First-principles data

We ran PBEsol on orthorhombic TiCoCu (Imma) and found that its formation energy is -0.2 eV per atom.
When tetragonal Ag₂GaAlS₄ (I4̄) is calculated with PBE (remark: doubtful: it includes the strain energy of another functional's geometry), the formation energy is -0.6 eV per atom.
When CrAlC (R-3m) is calculated with rev-vdW-DF2, the formation energy is 0.5 eV per atom.
When hexagonal W₃Co₃GeSi₂ (P6̄2m) is calculated with revTPSS (remark: doubtful: it includes the strain energy of another functional's geometry), the formation energy is -0.3 eV per atom.
We ran LDA on HgZnGaSb2 (P2/m) and found that its formation energy is 0.2 eV per atom.
When orthorhombic Au₃AgSn₄ (Pmma) is calculated with PBE (remark: doubtful: it includes the strain energy of another functional's geometry), the formation energy is -0.1 eV per atom.
When In4PAs3 (I212121) is calculated with PET-OMat-S (machine-learned potential), the formation energy is -0.2 eV per atom.
When Ba4Zr3VO12 (P4/mmm) is calculated with PBE+U, the formation energy is -3.5 eV per atom.
We ran PBE on cubic SiC₇ (P4̄3m) and found that its formation energy is 0.4 eV per atom.
We ran SCAN on rhombohedral Pb₈S₆SeTe (R3̄m) and found that its formation energy is -0.6 eV per atom.
We ran LAK on cubic PbBF₄I (F4̄3m) and found that its formation energy is -2.5 eV per atom.
We ran PBEsol on monoclinic W₃TiSi₅ (Cm) and found that its formation energy is -0.4 eV per atom.
As measured, LiF (Fm-3m) has a formation enthalpy of -616.9 kJ/mol, or -3.197 eV/atom (298 K, NIST-JANAF thermochemical tables). When wurtzite lithium fluoride is calculated with LDA, the formation energy is -3.2 eV per atom.
We ran rSCAN on cubic KRbCu₂F₆ (Fm3̄m) (remark: doubtful: it includes the strain energy of another functional's geometry) and found that its formation energy is -2.3 eV per atom.
We ran PBE on tetragonal Mn₂PtNi₉ (P4/mmm) and found that its formation energy is -0.1 eV per atom.
We ran r²SCAN on rhombohedral Li₂GeMoO₆ (R3̄) and found that its formation energy is -2.1 eV per atom.
When hexagonal MnSTe (P6̄m2) is calculated with rev-vdW-DF2, the formation energy is -0.3 eV per atom.
When TaC (Fm-3m) is measured, the formation enthalpy is -143.09 kJ/mol, or -0.74153 eV/atom (298 K). We ran PBEsol on hexagonal TaC (tantalum(IV) carbide) (P6₃/mmc) (initial structure: NiAs type) and found that its formation energy is -0.3 eV per atom.
When orthorhombic Pb₂SnTiO₆ (Imm2) is calculated with LAK, the formation energy is -2.2 eV per atom.
When hexagonal Tb₂YCo₁₃C₂ (P6/mmm) is calculated with PBE, the formation energy is -0.1 eV per atom.
When trigonal ordered In₀.₂₅Ga₀.₇₅Te (P3m1) is calculated with rev-vdW-DF2, the formation energy is -0.3 eV per atom.
When rhombohedral Mg₂GeSiO₆ (R3) is calculated with LDA (remark: doubtful: it includes the strain energy of another functional's geometry), the formation energy is -2.8 eV per atom.
We ran SevenNet-0+D3(BJ) (machine-learned potential) on rhombohedral ordered GaSe₀.₅S₀.₅ (R3m) and found that its formation energy is -0.6 eV per atom.
When rhombohedral Ba₃Mg₂ZnB₃O₉F₃ (R3) is calculated with PBE+D3, the formation energy is -2.8 eV per atom.
As measured, AuSn4 (Aea2) has a formation enthalpy of -39.5 kJ/mol (solution calorimetry). We ran vdW-DF-C09 on AuSn4 (Ccce) and found that its formation energy is -0.1 eV per atom.
We ran PBE on tetragonal Ti₄Co₅Pt (P4/mmm) and found that its formation energy is -0.3 eV per atom.
When monoclinic Hf₂P₃I₃ (Pm) is calculated with PBE+D3(BJ), the formation energy is -0.6 eV per atom.
When monoclinic ZrSi₃O₈ (C2) is calculated with r²SCAN (remark: doubtful: it includes the strain energy of another functional's geometry), the formation energy is -3.1 eV per atom.
We ran PBEsol on Ir2RhNiAl4 (P4mm) (remark: doubtful: it includes the strain energy of another functional's geometry) and found that its formation energy is -0.9 eV per atom.
We ran r²SCAN+rVV10 on monoclinic Ag₂In₃ (C2/m) (remark: doubtful: it includes the strain energy of another functional's geometry) and found that its formation energy is 0.0 eV per atom.
We ran PBE+D3(BJ) on rhombohedral PbSnSb₂ (R3m) and found that its formation energy is 0.2 eV per atom.
As measured, Ni2Ge (Pnma) has a formation enthalpy of -26.3 kcal/mol, or -0.38 eV/atom (298 K). When Co2Si-type dinickel germanide is calculated with LDA, the formation energy is -0.3 eV per atom.